DFT results

At the PET-OMAD-S (machine-learned potential) level, HfSn3S8 (space group R-3m) (+1% biaxial strain in the (0001) plane) shows an average volume per atom of 23 Å^3/atom.
When PtS2 (P-3m1) is measured, the volume is 18.26 Å³/atom (diffraction). At the PET-MAD-S 1.6+D3(BJ) (machine-learned potential) level, trigonal PtS2 (space group P-3m1, #164) (remark: doubtful: it relaxed to a cell whose proportions differ from the given one's by over 8%) shows an average volume per atom of 19 Å^3/atom.